We ran PBEsol on YB<sub>6</sub> in Pm-3m, #221 (pressurized to 10 GPa) and found that its average volume per atom is 9.2 A^3/atom.
When A15 V3Si in Pm-3n is calculated with PBEsol, the average volume per atom is 12.5 A^3/atom. Experiment gives it a volume of 13.15 Å³/atom (diffraction).
We ran MACE-MPA-0 (machine-learned potential) on TiNbMo<sub>2</sub> in P2/m, #10 and found that its average volume per atom is 16.4 A^3/atom.
When LaMg<sub>3</sub> in Fm-3m, #225 is calculated with r2SCAN, the average volume per atom is 26.2 A^3/atom. Experiment gives it a volume of 26.29 Å³/atom (diffraction).
We ran PBEsol on zinc-blende HgTe and found that its average volume per atom is 34.6 A^3/atom. Experiment gives HgTe (F-43m) a volume of 34.01 Å³/atom (diffraction).
We ran PW91 on LaIrSi<sub>3</sub> in I4mm, #107 (biaxial ε<sub>∥</sub> = -2%, (001) plane) and found that its average volume per atom is 18.0 A^3/atom. When unstrained LaIrSi3 (I4mm) is measured, the volume is 18.04 Å³/atom (diffraction).
We ran MACE-MPA-0 (machine-learned potential) on TaNb<sub>2</sub>N<sub>3</sub> in P-62m, #189 and found that its average volume per atom is 10.9 A^3/atom.
We ran GFN1-xTB (tight binding) on hexagonal InN (pressurized to 15 GPa) and found that its average volume per atom is 15.1 A^3/atom. In experiments on InN (P63mc) at ambient pressure, the volume is 15.39 Å³/atom (diffraction).
We ran PET-MAD-S 1.6 (machine-learned potential) on AgGaSn in R3m and found that its average volume per atom is 21.0 A^3/atom.
When AlCu in R-3m, #166 is calculated with AM05, the average volume per atom is 13.3 A^3/atom. Measurements on AlCu (C2/m) find a volume of 14.03 Å³/atom (diffraction).
When KLiSe in P4/nmm (-0.75% biaxial strain in the (110) plane) is calculated with PBEsol, the average volume per atom is 23.5 A^3/atom. Experiment gives unstrained KLiSe (P4/nmm) a volume of 24.62 Å³/atom (diffraction).
When LaRu<sub>2</sub>Ge<sub>2</sub> in I4/mmm, #139 is calculated with PBEsol, the average volume per atom is 18.3 A^3/atom.
When TiWAlC in P6<sub>3</sub>mc, #186 is calculated with PBE, the average volume per atom is 13.5 A^3/atom.
We ran PET-OMat-S (machine-learned potential) on Y<sub>2</sub>C in R-3m, #166 ([0001] axis strained uniaxially by -1.5%) and found that its average volume per atom is 22.7 A^3/atom. In the lab, unstrained Y2C (R-3m) shows a volume of 22.71 Å³/atom (diffraction).
We ran PET-OMat-S (machine-learned potential) on Sc<sub>2</sub>InN<sub>3</sub> in I4/mmm, #139 (biaxial ε<sub>∥</sub> = -0.75%, (001) plane) and found that its average volume per atom is 12.0 A^3/atom.
We ran PET-OMAD-S (machine-learned potential) on alpha-quartz SiO<sub>2</sub> in P3<sub>1</sub>21, #152 (biaxial ε<sub>∥</sub> = +2.4%, (0001) plane) and found that its average volume per atom is 13.4 A^3/atom. Experiment gives unstrained SiO2 (P3221) a volume of 13.03 Å³/atom (diffraction).
We ran MEAM (force field) on wurtzite AlN in P6<sub>3</sub>mc, #186 ([1-100] axis strained uniaxially by +2.4%) and found that its average volume per atom is 10.5 A^3/atom. As measured, unstrained AlN (P63mc) has a volume of 10.43 Å³/atom (diffraction).
When AlB2-type ZrB<sub>2</sub> is calculated with PBE+SOC, the average volume per atom is 10.3 A^3/atom. In experiments on ZrB2 (P6/mmm), the volume is 10.18 Å³/atom (diffraction).
We ran r2SCAN on Ti<sub>2</sub>Ag in I4/mmm, #139 and found that its average volume per atom is 17.1 A^3/atom.
We ran PBE on HfScB<sub>4</sub> in Pmmm, #47 and found that its average volume per atom is 10.0 A^3/atom.
We ran PET-OMAD-S (machine-learned potential) on BaB<sub>6</sub> in Pm-3m, #221 and found that its average volume per atom is 10.9 A^3/atom. When it is measured, the volume is 11.11 Å³/atom (diffraction).
When TiMoSiC in P6<sub>3</sub>mc, #186 is calculated with MACE-MPA-0 (machine-learned potential), the average volume per atom is 12.8 A^3/atom.
We ran MACE-MPA-0+D3(BJ) (machine-learned potential) on GaBPSb in P3m1 (+4.5% biaxial strain in the (0001) plane) and found that its average volume per atom is 20.7 A^3/atom.
When B2 RuAl in Pm-3m, #221 (biaxial ε<sub>∥</sub> = +1.6%, (001) plane) is calculated with optB88-vdW, the average volume per atom is 13.8 A^3/atom. Experiment gives unstrained RuAl (Pm-3m) a volume of 13.39 Å³/atom (diffraction).
When Lu in P63/mmc is calculated with WC, the average volume per atom is 27.3 A^3/atom. Experiment gives Lu (P63/mmc) a volume of 29.69 Å³/atom (diffraction).
When InAlP<sub>2</sub> in P-4m2, #115 ([110] axis strained uniaxially by +1.6%) is calculated with PBE, the average volume per atom is 23.5 A^3/atom.
We ran PBE on hexagonal close-packed Re (pressurized to 4 GPa) and found that its average volume per atom is 14.8 A^3/atom. In the lab, Re (P63/mmc) at ambient pressure shows a volume of 14.71 Å³/atom (diffraction).
When Ga<sub>2</sub>InP<sub>3</sub> in P3m1, #156 is calculated with GFN1-xTB (tight binding), the average volume per atom is 23.5 A^3/atom.
When hexagonal Na<sub>3</sub>Sb in P6<sub>3</sub>/mmc, #194 (biaxial ε<sub>∥</sub> = -1%, (0001) plane) is calculated with r2SCAN, the average volume per atom is 28.5 A^3/atom. Experiment gives unstrained Na3Sb (P63/mmc) a volume of 29.48 Å³/atom (diffraction).
We ran LDA on NbFeAs in F-43m, #216 and found that its average volume per atom is 14.6 A^3/atom.
When WNbC<sub>2</sub> in P-6m2, #187 is calculated with PBEsol, the average volume per atom is 10.8 A^3/atom.
We ran PBEsol on α-Sn in Fd-3m, #227 and found that its average volume per atom is 35.0 A^3/atom. In experiments on it, the volume is 34.19 Å³/atom (diffraction).